At the r²SCAN+rVV10 level, CoTeBr in P3m1 (in the unit cell of RhTeBr) shows an arithmetic mean of the Voigt and Reuss shear moduli of 16.16 GPa, a VRH Young's modulus of 38.86 GPa, a C11 of 94.44 GPa, a C12 of 20.65 GPa and a C13 of 5.41 GPa.

At the PBEsol level, KGeP in R3m shows a C13 of 15.62 GPa, a C33 of 72.28 GPa, a C44 of 21.85 GPa, a VRH Poisson's ratio of 0.221, a longitudinal sound velocity vl (polycrystalline) of 4.858 km s⁻¹ and a polycrystalline shear wave velocity of 2.906 km s⁻¹.

At the PBEsol level, SrRhO₃ in P6₃/mmc (remark: without LO-TO splitting) shows a highest Γ-point phonon frequency of 645 1/cm.

At the AM05 level, MgNbNi₂ in Fm-3m shows a calculated energy gap of 0.00 eV.

At the LDA level, InGa₂ in I4/mmm shows a near-Fermi-level density of states (DOS, window half-width ≈ 0.2 eV) of 0.420 states/eV per atom and a mean Fermi speed of 13.01 10⁵ m/s.

According to HSE06, MoCo₇ in P-6m2 (remark: doubtful: the run may have ended in a false, metastable or unconverged electronic or spin state; without LO-TO splitting) has a highest Γ-point phonon frequency of 346 1/cm.

According to PET-MAD-S 1.6 (machine-learned potential), c-boron arsenide has a mean atomic volume of 13.7 Å³ per atom. Measurements on BAs (F-43m) find a volume of 13.63 Å³/atom (diffraction).

At the HSE12 level, MgSnB₄ in P6/mmm shows a near-Fermi-level density of states (DOS, window half-width ≈ 0.2 eV) of 0.207 states/eV per atom.

At the PBEsol level, La₆Co₂Pd in P-31m shows a frequency of the lowest Γ-point optical mode (negative values denote imaginary frequencies) of 33.63 1/cm.

At the MACE-MPA-0 (machine-learned potential) level, Nb₂V₂B₃ in C2/m shows a frequency of the lowest Γ-point optical mode (negative values denote imaginary frequencies) of 160.6 1/cm.

According to rev-vdW-DF2, VSb₃Te₈ in R-3m has a mean atomic volume of 31.4 Å³ per atom.

According to r2SCAN, ZrIrCo in Imma (-1.5% biaxial strain in the (010) plane, other dimensions held) has a near-Fermi-level density of states (DOS, window half-width ≈ 0.2 eV) of 1.054 states/eV per atom, a total energy per atom referenced to zero strain of 12.33 meV atom⁻¹ and a half-trace of the in-plane stress tensor (compression negative) of -8.915 GPa.

According to TASK, Rb₃ReO₄ in Imm2 has a lowest photon energy hν with α ≥ 10 μm⁻¹ of 4.671 eV, a R at 589 nm of 8.315 %, an index of refraction n for 589 nm light of 1.810, an imaginary part of the refractive index at 589 nm of 0.000, an index of refraction n for 193 nm light of 2.239 and an imaginary part of the refractive index at 193 nm of 1.528.

According to r²SCAN+rVV10, PtN₂O₂ in R-3m has a formation enthalpy of -0.36 eV atom⁻¹.

According to r²SCANh, In₈N₂AsP₃Sb₂ in C2 has a calculated energy gap of 0.45 eV.

At the HSE06 level, CaSn₄Se₅ in R-3m shows a lattice parameter along the a axis of 4.248 Å, a c of 52.29 Å, a mass per unit volume of 5.546 g/cc, an average distance from each atom to its closest neighbor of 3.001 Å, a shortest Ca nearest-neighbour distance of 2.986 Å and a largest Ca–ligand distance in the first coordination shell of 2.986 Å.

At the HSE06 level, La₄IrRh₃Au₂ in Cm (+0.75% uniaxial strain parallel to [100]) shows a near-Fermi-level density of states (DOS, window half-width ≈ 0.2 eV) of 0.434 states/eV per atom, a total energy per atom referenced to zero strain of 0.300 meV atom⁻¹ and a longitudinal stress in uniaxial tension (+) or compression (−) of 0.470 GPa.

According to MS1, americium disulfide (AmS₂) in P2₁/m (remark: not the ground state) has a near-Fermi-level density of states (DOS, window half-width ≈ 0.4 eV) of 1.560 states/eV per atom and a largest on-site spin moment of 6.127 Bohr magnetons.

At the r²SCAN+D3(BJ) level, oxygen (O) in Cmme shows a ΔE relative to C2/m of 128.6 meV atom⁻¹.

According to PBEsol+D3, Al₄Pb in P-3m1 has a near-Fermi-level density of states (DOS, window half-width ≈ 0.2 eV) of 0.436 states/eV per atom.

At the MN15 level, LaTiTaO₆ in P-31c shows a calculated minimum direct band gap of 7.214 eV.

According to EAM (force field), TaMo₃ in Immm (+2% uniaxial strain parallel to [001]) has a total energy per atom referenced to zero strain of 5.525 meV atom⁻¹ and a longitudinal stress in uniaxial tension (+) or compression (−) of 5.528 GPa.

At the PET-OMat-S (machine-learned potential) level, Sc2Pt2Al in Immm shows an incompressibility of 126 GPa.

At the r2SCAN level, copper zinc germanium sulfide (Cu₂ZnGeS₄) in P-42m shows a mass per unit volume of 4.413 g/cc, an average distance from each atom to its closest neighbor of 2.279 Å, a lattice parameter along the a axis of 5.272 Å, a c of 5.326 Å and a mean bond length between the Ge site and its 4 nearest neighbours of 2.266 Å. Measurements on Cu2ZnGeS4 (orthorhombic, Pmn21) find a density of 4.34 g/cm³.